Compound & Symmetry & System & Method & Remark & Result & measured \\
\hline
AgLaOSe & P4/nmm, No. 129 & - & DFT-r2SCAN & - & lattice constant a 4.129 Å; unit-cell parameter c 9.419 Å & a = 4.125, c = 9.3 Å \\
CdAg2SiS2Se2 & Fmm2, No. 42 & - & DFT-r2SCAN & - & lattice constant a 7.942 Å; lattice parameter b 8.171 Å; unit-cell parameter c 11.80 Å & - \\
Ga4PtRu3 & R-3m, No. 166 & - & DFT-r2SCAN & - & lattice constant a 4.256 Å; unit-cell parameter c 20.93 Å; theoretical density 11.80 g/cm³; avg. NN distance r_NN 2.571 Å; shortest nearest-neighbor distance 2.547 Å & - \\
Al2NP & Pmn21 & - & DFT-r2SCAN & - & lattice constant a 3.423 Å; lattice parameter b 6.171 Å; unit-cell parameter c 5.534 Å; theoretical density 2.811 g/cm³; avg. NN distance r_NN 2.016 Å; average distance from P to its 4 nearest neighbors 2.300 Å & - \\
MoTiS2Se2 & P3m1, No. 156 & P_S defect (next to 3 Ti), 1 in 8 & r2SCAN+D3(BJ) & - & lattice constant a 3.331 Å; unit-cell parameter c 12.28 Å; mean dopant-site bond length (CN = 3) 2.392 Å; lattice volume change on a per-atom basis -0.772 % & - \\
TiZrSe3Te & Pm, No. 6 & - & r2SCAN+D3(BJ) & - & lattice constant a 6.442 Å; lattice parameter b 3.716 Å; unit-cell parameter c 12.54 Å & - \\
HfSnO4 & Pmmm & La substituting for Hf (site 2 of 2), 1 in 4 & DFT-r2SCAN & - & lattice constant a 3.281 Å; lattice parameter b 6.878 Å; unit-cell parameter c 6.950 Å; mean dopant-site bond length (CN = 6) 2.315 Å; lattice volume change on a per-atom basis 5.864 % & - \\
Ca2Pt3CuGa4 & P-4m2 & Na substituting for Ca, 1 in 8 & DFT-r2SCAN & - & lattice constant a 4.240 Å; unit-cell parameter c 10.29 Å; mean dopant-site bond length (CN = 16) 3.283 Å; lattice volume change on a per-atom basis -0.263 % & - \\
Ag4TeO4S & P213, No. 198 & P_S defect, 1 in 4 & DFT-r2SCAN & - & lattice constant a 8.725 Å; mean dopant-site bond length (CN = 4) 1.550 Å; lattice volume change on a per-atom basis -0.554 % & - \\
MgNb3O8 & Cm & - & DFT-r2SCAN & - & lattice constant a 12.45 Å; lattice parameter b 3.940 Å; unit-cell parameter c 6.762 Å; lattice parameter β (conventional cell) 106.7 ° & - \\
CuAg3Co3Ir & P-4m2, No. 115 & - & DFT-PBEsol & - & lattice constant a 3.853 Å; unit-cell parameter c 7.219 Å & - \\
Rh2ScSi & I4/mmm, No. 139 & - & DFT-r2SCAN & - & lattice constant a 4.148 Å; unit-cell parameter c 6.658 Å; theoretical density 8.085 g/cm³; avg. NN distance r_NN 2.659 Å; shortest nearest-neighbor distance 2.659 Å & - \\
Bi3Se4 & R-3m, No. 166 & Ti_Bi defect (site 1 of 2), 1 in 12 & r2SCAN+D3(BJ) & - & lattice constant a 4.280 Å; unit-cell parameter c 37.57 Å; mean dopant-site bond length (CN = 6) 2.708 Å; lattice volume change on a per-atom basis -2.307 % & - \\
SrMg4 & I4/m & - & DFT-PBEsol & - & lattice constant a 7.185 Å; unit-cell parameter c 5.305 Å; theoretical density 2.241 g/cm³; avg. NN distance r_NN 3.008 Å; shortest nearest-neighbor distance 2.899 Å & - \\
Bi3IrO7 & Cmcm, No. 63 & S_O defect (site 2 of 4), 1 in 28 & DFT-r2SCAN & - & lattice constant a 7.649 Å; lattice parameter b 10.80 Å; unit-cell parameter c 7.642 Å; mean dopant-site bond length (CN = 2) 2.162 Å; lattice volume change on a per-atom basis 2.592 % & - \\
CuZrSi & Pnma, No. 62 & - & DFT-r2SCAN & - & lattice constant a 6.507 Å; lattice parameter b 3.925 Å; unit-cell parameter c 7.249 Å & - \\
Tl3Ho & Pm-3m, No. 221 & - & DFT-PBEsol & - & lattice constant a 4.698 Å; theoretical density 12.46 g/cm³; avg. NN distance r_NN 3.322 Å; shortest nearest-neighbor distance 3.322 Å & a = 4.667 Å (ordered Cu3Au type) \\
AlMn & P4/mmm, No. 123 & Ni_Mn defect, 25% Ni & DFT-PBEsol & - & lattice constant a 2.894 Å; unit-cell parameter c 2.893 Å; mean dopant-site bond length (CN = 12) 2.635 Å; lattice volume change on a per-atom basis -5.110 % & - \\
Ag2SrBaP2 & P-3m1, No. 164 & - & DFT-r2SCAN & - & lattice constant a 4.455 Å; unit-cell parameter c 8.619 Å & - \\
BiHgCsF6 & P312, No. 149 & - & DFT-r2SCAN & - & lattice constant a 6.269 Å; unit-cell parameter c 6.140 Å; theoretical density 5.217 g/cm³; avg. NN distance r_NN 2.360 Å; shortest nearest-neighbor distance 2.268 Å & - \\
Pt3Rb2S4 & Fmmm, No. 69 & - & DFT-r2SCAN & - & lattice constant a 6.405 Å; lattice parameter b 10.92 Å; unit-cell parameter c 13.08 Å; theoretical density 6.423 g/cm³; avg. NN distance r_NN 2.626 Å; shortest nearest-neighbor distance 2.355 Å & a = 6.39, b = 10.84, c = 13.3 Å (diffraction, on the paper's own axes) \\
SrY2Sn9 & P4/mmm & In substituting for Sn (site 1 of 4), 1 in 18 & DFT-r2SCAN & doubtful: the k-mesh, or the interpolation on it, may be too coarse & lattice constant a 4.750 Å; unit-cell parameter c 14.15 Å & - \\
SnY4SbSe2 & P2/m, No. 10 & - & DFT-r2SCAN & - & lattice constant a 7.342 Å; lattice parameter b 4.258 Å; unit-cell parameter c 7.379 Å; theoretical density 5.758 g/cm³; avg. NN distance r_NN 2.990 Å; lattice parameter β (conventional cell) 109.5 ° & - \\
Mo3Ta3CN3 & P4mm, No. 99 & - & DFT-r2SCAN & - & lattice constant a 3.044 Å; unit-cell parameter c 12.64 Å & - \\